Calculated properties

According to PET-MAD-S 1.6 (machine-learned potential), Zr2N2S (P63/mmc) (-3% uniaxial strain along [1-100]) has a volume of 14.5 Å³ per atom. When unstrained Zr2N2S (P63/mmc) is measured, the volume is 14.47 Å³/atom (diffraction). At the PET-OMat-S (machine-learned potential) level, tetragonal Fe2CoNi (P4/mmm, No. 123) (remark: doubtful: it relaxed to a cell whose proportions differ from the given one's by over 8%) shows a volume of 11.4 Å³ per atom.